Computed values

* NbWSe4 in P-6m2, (0001)-plane biaxial strain: -2.4%: PBE+D3(BJ) volume 19.7 Å^3/atom
* epsilon-FeSi in P213, +1% biaxial strain in the (111) plane: LDA volume 10.7 Å^3/atom
* 10H-ZnS, (0001)-plane biaxial strain: +0.5%: PET-MAD-S 1.6+D3(BJ) (machine-learned potential) volume 19.4 Å^3/atom [measured: unstrained ZnS (10-layer polytype, P63mc): volume = 19.76 Å³/atom (diffraction)]
* MgZnSi2O6 in Cm: rSCAN (remark: doubtful: it includes the strain energy of another functional's geometry) heat of formation -2.51 eV atom⁻¹
* ordered Sr0.5Ca0.5O in P-6m2, +1% [1-100] uniaxial strain: GGA-PBEsol mean lateral strain ε_lat -0.235 %
* ZrO2 in Pca21, +2.4% uniaxial strain along [100]: r²SCAN volume 11.6 Å^3/atom [measured: unstrained ZrO2 (Pca21): volume = 11.28 Å³/atom (diffraction)]
* Nb2S5 in I4/mmm: WC minimum optical phonon frequency ω_min at the Γ point (imaginary modes negative) -51.82 1/cm
* Mg3P2 in Pn-3m: HSE calculated minimum direct energy gap 1.862 eV [measured: Mg3P2 (Ia-3): band gap = 1.6 eV (approximate value)]
* CoPd2NiGe4 in Pm, -0.75% [001] uniaxial strain: LDA volume 14.0 Å^3/atom
* Li2TaNbO6 in Fm-3m: r²SCAN calculated energy band gap 2.42 eV
* HgBi2 in P21/c, constrained to the RhBi2 lattice: revPBE calculated energy band gap 0.00 eV
* Ti2CoCu in P4/mmm, -1% biaxial strain in the (100) plane: GGA-PBE magnetic moment per atom 0.11 μ_B/atom
* nitratine (NaNO3) in R-3c, (0001)-plane biaxial strain: +1.5%: SevenNet-l3i5+D3(BJ) (machine-learned potential) volume 12.6 Å^3/atom [measured: unstrained NaNO3 (R-3c): volume = 12.48 Å³/atom (293 K, diffraction)]
* Pb3Ti2SnO9 in P4mm, (001)-plane biaxial strain: -2.4%: GGA-PBEsol volume 13.3 Å^3/atom
* rock-salt LaSb in Fm-3m, at a pressure of 0.5 GPa: r²SCAN lattice constant a 6.541 Å, density 6.186 g/cm³, ⟨dNN⟩ 3.271 Å, minimum first-shell distance around La 3.271 Å, maximum first-shell bond length around lanthanum 3.271 Å, dilatation ΔV/V -0.887 % [measured: LaSb (Fm-3m) at ambient pressure: a = 6.49 Å (powder, X-ray diffraction)]
* Hf2ZrTi2N5 in R-3m, +0.75% [0001] uniaxial strain: GGA-PBE lattice constant a 3.146 Å, c 38.54 Å, density 9.261 g/cm³, ⟨dNN⟩ 2.206 Å, minimum first-shell distance around N 2.170 Å, maximum first-shell bond length around nitrogen 2.270 Å
* ordered Hf0.25Ti0.75O2 in Cm, under +4.5% shear between [100] and [010]: PET-MAD-S 1.6 (machine-learned potential) ΔE vs. the undeformed cell 2.559 meV per atom, tangential stress 1.449 GPa
* VNbO4 in I-4m2, -2.25% [001] uniaxial strain: GGA-PBE lattice constant a 3.907 Å, c 9.623 Å, density 4.698 g/cm³, ⟨dNN⟩ 1.990 Å, minimum first-shell distance around O 1.987 Å, maximum first-shell bond length around oxygen 2.045 Å
* MgCdZn2O4 in Amm2, (001)-plane biaxial strain: +1.2%: HSE06@PBE calculated energy band gap 2.23 eV
* Ga2AlNAs2 in P3m1: GGA-PBEsol density 4.984 g/cm³, ⟨dNN⟩ 2.197 Å, lattice constant a 3.706 Å, c 9.250 Å, mean bond length between the N site and its 4 nearest neighbours 2.129 Å
* NaZnHBr2 in Pmmm, at a pressure of 15 GPa: GGA-PBE electron effective mass m* 0.59 m0
* Mo3Ir in Pm-3n, (110)-plane biaxial strain: +0.75%: PET-OMat-S (machine-learned potential) volume 15.6 Å^3/atom
* CoPdSi2 in P21, +3% uniaxial strain along [010]: GGA-PBE calculated energy band gap 0.00 eV
* Hf2Ta3CrC6 in Cm: GGA-PBE mean bond length between the Cr site and its 6 nearest neighbours 2.226 Å